Calculated properties

MnFe4 in I4/mmm, tetragonal, +2% biaxial strain in the (001) plane | LDA (VWN) | net magnetic moment μ: 0.00 μB/atom
TiTaNbC3 in P3m1, trigonal, +0.75% biaxial strain in the (10-10) plane | MACE-MPA-0 (machine-learned potential) | mean atomic volume: 11.0 Å³/atom
ordered Ta0.75Nb0.25Ni2 in P3m1, trigonal | PET-OMat-S (machine-learned potential) | formation energy from the elements: -0.22 eV/atom
zinc silicate (Zn2SiO4) in I-42d, tetragonal, +2.4% uniaxial strain along [001] | GGA-PBEsol | mean atomic volume: 11.4 Å³/atom; vs measured: unstrained Zn2SiO4 (R-3): volume = 12.46 Å³/atom (diffraction)
LuScN2 in C2/m, monoclinic | PET-OMAD-S (machine-learned potential) (remark: without LO-TO splitting) | ω_max(Γ): 607 cm^-1
α-aluminum arsenate | GGA-PBEsol | G_Hill: 24.00 GPa | Hill-averaged Young's modulus: 56.91 GPa | elastic tensor component C11: 49.91 GPa | elastic tensor component C12: 14.76 GPa | elastic tensor component C13: 16.59 GPa
Ag2Ta2P3Cl3 in Amm2 | GGA-PBE | lattice parameter a: 8.930 Å | b: 3.209 Å | unit-cell edge length c: 13.82 Å | density: 6.514 g cm⁻³ | mean nearest-neighbour (NN) spacing: 2.519 Å
stannite-type CFTSe, -1.5% uniaxial strain along [110], other dimensions held | GGA-PBEsol | net magnetic moment μ: 0.45 μB/atom
Pt3Zn3SnSb in Pmm2, orthorhombic | GGA-PBE | lattice parameter a: 4.880 Å | b: 6.144 Å | unit-cell edge length c: 4.654 Å | density: 12.16 g cm⁻³ | mean nearest-neighbour (NN) spacing: 2.682 Å
Pt2Co2SiPd3 in Pm, monoclinic | PET-OMat-S (machine-learned potential) (remark: without LO-TO splitting) | ω_max(Γ): 244 cm^-1
ordered BaZr0.5Ti0.5Se3 in P-3m1, trigonal, at 4.5 GPa | GGA-PBE | calculated bandgap: 0.00 eV
Hf2ZrTiO8 in Pmm2 | GGA-PBEsol | mean atomic volume: 19.4 Å³/atom